Compound & Symmetry & Case & Method & Remark & Volume [Å³/atom] & experiment \\
\hline
rhombohedral Cd$_{6}$S$_{5}$Se & R3m, rhombohedral & - & r2SCAN & - & 26 & - \\
cubic Sn$_{3}$InN & Pm$\bar{3}$m, cubic & - & PET-OMAD-S (machine-learned potential) & - & 22 & - \\
cubic mercury(I) iodide & F$\bar{4}$3m, cubic & P = 0.5 GPa & r2SCAN+D4 & - & 45 & HgI (I4/mmm) at ambient pressure: volume 34.92 Å³/atom (150 K, diffraction) \\
monoclinic Ni$_{5}$Ge & C2/m, monoclinic & - & r2SCAN & - & 11 & - \\
rhombohedral Ga$_{4}$BN$_{2}$P$_{3}$ & R3m, rhombohedral & - & PBEsol & - & 15 & - \\
orthorhombic IrNi$_{6}$Cu$_{5}$ & Immm, orthorhombic & - & r2SCAN & doubtful & 11 & - \\
chalcopyrite silver aluminum diselenide & I$\bar{4}$2d, tetragonal & under uniaxial strain of -1% in the [001] direction & HSE06 & - & 25 & unstrained AgAlSe2 (I-42d): volume 23.83 Å³/atom (diffraction) \\
triclinic MgCu$_{2}$In$_{2}$S$_{5}$ & P1, triclinic & ordered P1 structure & PET-OMat-S (machine-learned potential) & - & 22 & - \\
orthorhombic ScB$_{4}$N$_{5}$ & Imm2, orthorhombic & - & PET-MAD-S 1.6 (machine-learned potential) & - & 7 & - \\
tetragonal ZrSiS$_{4}$ & I4$_{1}$/amd, tetragonal & P = 1 GPa & PBEsol & - & 21 & - \\
monoclinic molybdenum(V) fluoride & C2/m, monoclinic & - & rev-vdW-DF2 & - & 14 & volume 14.65 Å³/atom (diffraction) \\
monoclinic TaWCo$_{3}$ & Cc, monoclinic & - & PET-OMat-S (machine-learned potential) & - & 13 & - \\
rhombohedral Ag$_{2}$Ga$_{2}$S$_{3}$Se & R3m, rhombohedral & - & rev-vdW-DF2 & - & 24 & - \\
rhombohedral Mo$_{6}$Ni$_{7}$ & R$\bar{3}$m, rhombohedral & under uniaxial strain of +1% in the [1$\bar{1}$00] direction & PBEsol & - & 12 & - \\
trigonal thallium(I) nitrite & P3$_{1}$21, trigonal & - & MACE-MPA-0 (machine-learned potential) & - & 18 & - \\
tetragonal Ag$_{2}$UO$_{4}$ & I4/mmm, tetragonal & - & HSE06 & - & 16 & - \\
triclinic HfTiZr$_{2}$O$_{2}$ & P1, triclinic & - & HSE03 & - & 15 & - \\
A15 V$_{3}$Co & - & under uniaxial strain of +2% in the [110] direction & MEAM (force field) & - & 13 & - \\
monoclinic C$_{6}$HBr$_{2}$N$_{3}$O$_{6}$ & C2, monoclinic & P = 3 GPa & HSE06+D3(BJ) & - & 12 & C6HBr2N3O6 (C2) at ambient pressure: volume 14.61 Å³/atom (296 K, diffraction) \\
monoclinic LaY$_{5}$Bi$_{6}$ & C2/m, monoclinic & - & r2SCAN & - & 32 & - \\
monoclinic BaV$_{3}$O$_{8}$ & P2$_{1}$/m, monoclinic & - & PBEsol & - & 13 & - \\
orthorhombic copper(II) metasilicate & Pmma, orthorhombic & under biaxial strain of -2.4% in the (001) plane & r2SCAN+D3(BJ) & not the ground state & 11 & unstrained CuSiO3 (R-3): volume 15.50 Å³/atom (diffraction) \\
tetragonal W$_{3}$MoCu$_{2}$Co$_{10}$ & P4/mmm, tetragonal & - & PET-OMat-S (machine-learned potential) & - & 12 & - \\
tetragonal TiNbCo$_{4}$ & P4$_{1}$22, tetragonal & - & PET-OMat-S (machine-learned potential) & - & 12 & - \\